Calculated properties

r2SCAN-L run on Au5Al3 [P4/mmm] finished: electronic density of states near the Fermi level (within about 0.2 eV) = 0.232 states/eV per atom
DFT (PBEsol) run on Zn3PbTe4 [P-43m] (remark: without LO-TO splitting) finished: top zone-centre optical mode = 167 cm⁻¹
EAM (force field) run on TaWNiAl [F-43m] finished: bulk modulus B = 144 GPa
HSE06+D3(BJ) run on C20H10N2 [P-1], at 3 GPa finished: calculated smallest direct gap = 1.265 eV, direction-averaged hole mass mh (harmonic mean) = 2.097 m₀
PET-OMAD-S+D3(BJ) (machine-learned potential) run on SbGa3Se4Te2 [Cm] (remark: without LO-TO splitting) finished: top zone-centre optical mode = 270 cm⁻¹
HSE06 hybrid DFT run on Be4FeSn [F-43m] finished: calculated smallest direct gap = 0.730 eV
PET-MAD-S 1.6 (machine-learned potential) run on Zr5Zn2Al [I4/mmm] finished: frequency of the lowest Γ-point optical mode (negative values denote imaginary frequencies) = 110.3 cm⁻¹
r2SCAN meta-GGA run on ZrTiO4 [P2/c], -3% biaxial strain in the (010) plane finished: average volume per atom = 10 Å³ per atom
PET-OMat-S (machine-learned potential) run on Au2CuGa [P4/mmm] (remark: without LO-TO splitting) finished: top zone-centre optical mode = 156 cm⁻¹
r2SCAN meta-GGA run on yttrium orthoaluminate [R-3c] finished: average volume per atom = 10 Å³ per atom [experiment: YAlO3 (P63/mmc): volume = 12.34 Å³/atom (diffraction)]
HSE06 hybrid DFT run on Ce2ZnNiN [P4/mmm] finished: E_form = -0.4 eV per atom
EAM (force field) run on silver, -1.5% biaxial strain parallel to (111) finished: elastic strain energy = 5.116 meV per atom, ⟨σ∥⟩ (tension positive) = -3.329 GPa